Calculated properties

Q: What does DFT-PBEsol give for Cl₂EuHfO₂ (#99)?
A: The max. atomic spin moment m_s is 6.514 Bohr magnetons.

Q: What does DFT-r2SCAN give for ordered Hf₀.₅Zr₀.₅C (#166)?
A: The density is 9.558 g/cm^3, the average distance from each atom to its closest neighbor is 2.330 Å, the lattice constant a is 3.304 Å, the c lattice constant is 16.19 Å and the avg. NN distance at the Zr site (6 neighbors) is 2.350 Å.

In experiments on unstrained CSi (R3m), the volume is 10.36 Å³/atom (diffraction).
Task: estimate the DFT-PBEsol result for rocksalt CSi (#225) (+2% biaxial strain in the (001) plane).
Answer: V/N 8.4 A^3/atom

Task: estimate the DFT-r2SCAN result for HfO₈SnTi₂ (#3) (remark: doubtful).
Answer: directional harmonic mean hole mass ⟨1/m_h*⟩⁻¹ 2.586 mₑ

Task: estimate the DFT-PBEsol result for ordered YIn₀.₅Ga₀.₅O₃ (#146) (+3% shear strain between [1-100] and [0001]).
Answer: average distance from each atom to its closest neighbor 2.073 Å, minimum distance from Y to its nearest neighbors 2.159 Å and largest Y–ligand distance in the first coordination shell 2.384 Å

Task: estimate the DFT-r2SCAN result for Sr2TiRuO6 (P4/mmm) (at 10 GPa) (remark: doubtful).
Answer: V/N 11.6 A^3/atom

When unstrained HNaO (Cmcm) is measured, the density is 2.03 g/cm³.
Q: What does DFT-PBEsol give for monoclinic HNaO (-1.5% uniaxial strain along [010])?
A: The lattice constant a is 3.429 Å, the cell parameter along the b axis is 3.329 Å, the c lattice constant is 5.702 Å, the density is 2.134 g/cm^3, the average distance from each atom to its closest neighbor is 1.429 Å and the minimum distance from Na to its nearest neighbors is 2.319 Å.

Task: estimate the PBEsol+U result for TlKMnF4 (I4mm).
Answer: average electron effective mass 0.65 mₑ

Task: estimate the DFT-PBEsol result for CrHfN₄Ti₂ (#47) (+2% biaxial strain in the (001) plane, other dimensions held).
Answer: electronic DOS in a window of about ±0.2 eV centered on the Fermi energy 0.405 states/eV per atom, spin polarization near E_F -5.36 %, max. atomic spin moment m_s 1.908 Bohr magnetons, ΔE vs. the undeformed cell 15.27 meV atom⁻¹ and mean biaxial stress (tension positive) 12.36 GPa

Task: estimate the DFT-PBEsol result for a two-dimensional crystal of AlAs₂B.
Answer: EA 3.72 eV

Task: estimate the PBE+D3 result for AlAuO₂ (#166).
Answer: V/N 11.1 A^3/atom

Task: estimate the PBE+D3 result for ordered Ge₀.₅Si₂.₅N₄ (#82).
Answer: calculated band-gap energy 3.58 eV

Q: What does DFT-PBEsol give for MoO₈RuTiW (#6)?
A: The magnetic moment is 0.03 Bohr magnetons per atom.

Task: estimate the DFT-PBE result for Zn3SiO5 (P4/nmm) (+1% biaxial strain in the (001) plane).
Answer: lattice constant a 6.530 Å, c lattice constant 4.688 Å, density 5.054 g/cm^3, average distance from each atom to its closest neighbor 1.814 Å, minimum distance from Zn to its nearest neighbors 1.914 Å and largest Zn–ligand distance in the first coordination shell 2.405 Å

Q: What does DFT-PBE give for Co2RuSi (Fm-3m) (on the lattice of Co2FeSi)?
A: The average distance from each atom to its closest neighbor is 2.435 Å and the avg. NN distance at the Ru site (8 neighbors) is 2.435 Å.

Task: estimate the PET-MAD-S 1.6 (machine-learned potential) result for C₃Sn₅ (#215).
Answer: ΔH_f 0.94 eV atom⁻¹

Task: estimate the DFT-PBEsol result for InGa3Al2N6 (Cm) (-1% biaxial strain in the (001) plane).
Answer: ΔE vs. the undeformed cell 3.053 meV atom⁻¹ and mean biaxial stress (tension positive) -4.112 GPa

Q: What does DFT-PBEsol give for ScCu2GaO4 (P-3m1)?
A: The incompressibility is 154 GPa.

Q: What does PBE0@PBE give for AgTe₂Y (#113) (-1% uniaxial strain along [110])?
A: The calculated E_g (direct) is 2.290 eV.

Q: What does LAK give for Sn7Si5 (P3m1)?
A: The electronic DOS in a window of about ±0.4 eV centered on the Fermi energy is 0.137 states/eV per atom.

Task: estimate the non-SCC DFTB+LJ (tight binding) result for BN (#194) (+1.2% biaxial strain in the (0001) plane) (remark: doubtful).
Answer: directional harmonic mean hole mass ⟨1/m_h*⟩⁻¹ 1.017 mₑ

When LaMnO3 (orthorhombic, Pnma) at ambient pressure is measured, the ordered moment is 3.7 μB (for Mn, 4.2 K).
Task: estimate the DFT (LDA) result for cubic LaMnO₃ (at 3 GPa).
Answer: electronic DOS in a window of about ±0.2 eV centered on the Fermi energy 0.259 states/eV per atom, spin polarization near E_F -28.21 % and max. atomic spin moment m_s 3.013 Bohr magnetons

Q: What does DFT-PBEsol give for AgAl₆Co₃Ru₂ (#164)?
A: The magnetic moment is 0.08 Bohr magnetons per atom.

Q: What does DFT-PBEsol give for a two-dimensional crystal of Te₂Zr (-1.5% biaxial strain in its plane)?
A: The electronic DOS in a window of about ±0.2 eV centered on the Fermi energy is 0.365 states/eV per atom, the ΔE vs. the undeformed cell is 4.142 meV atom⁻¹ and the avg. in-plane σ_2D (tension > 0) is -1.002 N/m.

Q: What does DFT-PBE give for Ba₃O₇V₂ (#139)?
A: The density is 6.180 g/cm^3, the average distance from each atom to its closest neighbor is 2.161 Å, the lattice constant a is 3.984 Å, the c lattice constant is 21.19 Å and the avg. NN distance at the V site (6 neighbors) is 1.979 Å.

Task: estimate the PET-OMAD-S (machine-learned potential) result for CGeSi₂ (#8) (-1.2% uniaxial strain along [100]).
Answer: V/N 15.0 A^3/atom

Q: What does DFT-PBEsol give for ordered Hf₀.₇₅Zr₀.₂₅C (#123)?
A: The density is 11.34 g/cm^3, the average distance from each atom to its closest neighbor is 2.302 Å, the lattice constant a is 3.268 Å, the c lattice constant is 9.246 Å and the avg. NN distance at the Zr site (6 neighbors) is 2.317 Å.

Q: What does DFT-PBEsol give for BaIn₂ (#129)?
A: The ΔH_f is -0.49 eV atom⁻¹.

Task: estimate the DFT-PBEsol result for TiSi3O8 (Cmmm) (-0.8% biaxial strain in the (100) plane).
Answer: calculated E_g (direct) 1.781 eV

Task: estimate the TPSS result for ZrPCl (P-4m2) (at 1 GPa).
Answer: directional harmonic mean hole mass ⟨1/m_h*⟩⁻¹ 0.792 mₑ

Task: estimate the MACE-MPA-0 (machine-learned potential) result for CoN₂V (#166).
Answer: second-order elastic constant C44 59.36 GPa, isotropic Poisson ratio (VRH) 0.404, aggregate compressional wave velocity V_P 5.984 km s⁻¹, transverse acoustic velocity v_T in polycrystalline form 2.399 km s⁻¹ and Debye temperature from elastic constants 400.4 K

Q: What does PBE+D3(BJ) give for Mo₃ReS₄Se₄ (#156)?
A: The V/N is 18.2 A^3/atom.